{"compound": "Be₃SrO₄", "space_group": "P-62c", "method": "an optimally tuned hybrid with spin-orbit coupling", "calculated bandgap energy [eV]": 7.17}
{"compound": "MgPbI₄", "space_group": "P2/m", "method": "HSE06+D3", "calculated bandgap energy [eV]": 3.24}
{"compound": "SnZn₂GeP₄", "space_group": "I-4", "method": "r2SCAN+rVV10", "calculated bandgap energy [eV]": 1.40}
{"compound": "LaYTe3", "space_group": "Cmcm", "system": "start: r²SCAN", "method": "GW (G0W0 from r2SCAN)", "calculated bandgap energy [eV]": 1.00}
{"compound": "Ti15TcS32", "space_group": "Cm", "method": "HSE", "calculated bandgap energy [eV]": 0.46}
{"compound": "La3GaO6", "space_group": "Cmc21", "method": "DD-r2SCANH with spin-orbit coupling", "calculated bandgap energy [eV]": 6.47}
{"compound": "Ag₂KAsSe₄", "space_group": "I-42m", "method": "HSE", "calculated bandgap energy [eV]": 0.78}
{"compound": "MgB₄", "space_group": "Pnma", "method": "HSE", "calculated bandgap energy [eV]": 0.66}
{"compound": "Zn₃Rb₂GeP₄", "space_group": "C222", "method": "HSE", "calculated bandgap energy [eV]": 0.83}
{"compound": "Ga₂Fe₅Mn₅", "space_group": "Cm", "method": "r²SCAN", "calculated bandgap energy [eV]": 0.00}
{"compound": "Al₁₂CuAg₁₁Se₁₂S₁₂", "space_group": "P1", "method": "r2SCANh", "calculated bandgap energy [eV]": 2.60}
{"compound": "SnGa₄O₇", "space_group": "Pmn2₁", "method": "HSE", "calculated bandgap energy [eV]": 3.90}
{"compound": "Hf₄DyN₆", "space_group": "C2/m", "method": "r²SCAN", "remark": "4f levels left out", "calculated bandgap energy [eV]": 0.00}
{"compound": "NbPrNaKO₅", "space_group": "P4/nmm", "method": "HSE", "remark": "4f levels left out", "calculated bandgap energy [eV]": 4.81}
{"compound": "CuTi₂N", "space_group": "P6₃/mmc", "method": "HSE", "calculated bandgap energy [eV]": 0.00}
{"compound": "HfCuNaSe₃", "space_group": "Pnma", "method": "r²SCAN", "calculated bandgap energy [eV]": 0.59, "experiment": "HfCuNaSe3 (P21/m): band gap = 1.3 eV (powder, diffuse reflectance)"}